Computed values

When CoCr2O4 (Fd-3m) is measured, the band gap is 2.5 eV (single crystal, 10 K, optical conductivity onset from reflectivity).
Task: estimate the HSE06 result for spinel CoCr2O4 (space group Fd-3m).
Answer: computed direct band gap 3.85 eV

Task: estimate the HSE06 result for Ba2AgO3 (space group Cmcm, #63).
Answer: computed direct band gap 2.15 eV

Task: estimate the HSE06 result for Zn4BeS5 (space group I-4m2, #119).
Answer: computed direct band gap 3.81 eV

Task: estimate the HSE06 result for Mg8Mn3O11 (space group R-3m).
Answer: computed direct band gap 4.12 eV, ρ_calc 4.16 g/cm³ and signed distance to the hull of all other phases (positive above) 20 meV per atom

Task: estimate the HSE06 result for BTe (space group R-3m).
Answer: computed direct band gap 3.26 eV and computed band gap in the presence of spin-orbit coupling 1.83 eV

Q: What does r2SCAN give for Rb3AlO3 (space group C2/m, #12)?
A: The computed direct band gap is 3.41 eV.

Task: estimate the HSE06 result for NaLu(SO4)2 (space group I-4, #82).
Answer: computed direct band gap 7.67 eV

Q: What does HSE06 give for BaZn(BO3)F (space group P-6, #174)?
A: The computed direct band gap is 6.15 eV.

Experimentally, Sr2SiS4 (P21/m) has a band gap of 4.35 eV (monoclinic P21/m, powder, diffuse reflectance).
Task: estimate the HSE06 result for Sr2SiS4 (space group P21/m).
Answer: computed direct band gap 4.17 eV

Task: estimate the HSE06 result for Ba2CoO4 (space group Pnma, #62).
Answer: computed direct band gap 3.19 eV

Q: What does r2SCAN give for Pb3HgNb2O9 (space group Cm, #8)?
A: The computed direct band gap is 2.19 eV.

Q: What does HSE06 give for Bi2MnScO6 (space group C2/c, #15)?
A: The computed direct band gap is 3.46 eV, the ρ_calc is 7.79 g/cm³ and the signed distance to the hull of all other phases (positive above) is 50 meV per atom.

Task: estimate the HSE06 result for Ba2CuO2I (space group P21/m, #11).
Answer: computed direct band gap 3.92 eV and computed band gap in the presence of spin-orbit coupling 3.90 eV

Task: estimate the r²SCAN+rVV10 result for AgCd2GaSe2S2 (space group Cm).
Answer: computed direct band gap 0.40 eV

Q: What does HSE06+D3 give for Al2BiSb (space group I-42d)?
A: The computed direct band gap is 1.51 eV, the computed band gap in the presence of spin-orbit coupling is 1.07 eV, the ρ_calc is 5.46 g/cm³ and the signed distance to the hull of all other phases (positive above) is 41 meV per atom.

Q: What does HSE06 give for BaSn3O7 (space group P-62c)?
A: The computed direct band gap is 2.75 eV and the ρ_calc is 6.40 g/cm³.

Task: estimate the HSE06 result for CuHg2AlS4 (space group I-4, #82).
Answer: computed direct band gap 1.34 eV and computed band gap in the presence of spin-orbit coupling 1.32 eV

Task: estimate the HSE06 result for AgMg2InSe4 (space group Cm, #8).
Answer: computed direct band gap 1.14 eV, computed band gap in the presence of spin-orbit coupling 1.12 eV, ρ_calc 4.47 g/cm³ and signed distance to the hull of all other phases (positive above) 26 meV per atom

Task: estimate the HSE06 result for Cd2TeSe (space group R3m, #160).
Answer: computed direct band gap 1.06 eV and computed band gap in the presence of spin-orbit coupling 0.77 eV

Q: What does HSE06 give for In2AlAs3 (space group I-4m2, #119)?
A: The computed direct band gap is 1.13 eV and the computed band gap in the presence of spin-orbit coupling is 1.01 eV.

Q: What does HSE06 give for Zn2InPN4 (space group Pmn21)?
A: The computed direct band gap is 2.83 eV and the computed band gap in the presence of spin-orbit coupling is 2.82 eV.

Task: estimate the HSE06 result for ZnBe2Te3 (space group Imm2).
Answer: computed direct band gap 2.91 eV and computed band gap in the presence of spin-orbit coupling 2.35 eV

As measured, Al0.75Ga0.25N (alloy, wurtzite, P63mc) has a band gap of 5.25 eV (film, 300 K, deep-UV photoluminescence).
Q: What does r2SCAN give for GaAl3N4 (space group Cm, #8)?
A: The computed direct band gap is 4.10 eV.

Q: What does HSE06 give for Tl9HoTe6 (space group I4/m) (remark: 4f levels left out)?
A: The computed direct band gap is 1.07 eV.

Task: estimate the HSE06 result for GdAg3Se3 (space group R-3).
Answer: computed direct band gap 1.62 eV and computed band gap in the presence of spin-orbit coupling 1.52 eV

Q: What does HSE06 give for LiScTe2 (space group P-3m1)?
A: The computed direct band gap is 2.06 eV and the computed band gap in the presence of spin-orbit coupling is 0.86 eV.

Task: estimate the HSE06 result for CuSe3Br (space group Pmna, #53).
Answer: computed direct band gap 1.97 eV

Task: estimate the HSE06 result for Gd2Te4O11 (space group C2/c, #15).
Answer: computed direct band gap 4.77 eV

Task: estimate the HSE06 result for ZnZrNb2O8 (space group P2).
Answer: computed direct band gap 4.59 eV

Q: What does HSE06 give for InSb3O6 (space group R-3, #148)?
A: The computed direct band gap is 3.41 eV.

Task: estimate the HSE06 result for BaGa2As2 (space group P21/c, #14).
Answer: computed direct band gap 1.83 eV

Q: What does HSE06 give for In3GaSb4 (space group P-43m, #215)?
A: The computed direct band gap is 0.40 eV and the computed band gap in the presence of spin-orbit coupling is 0.15 eV.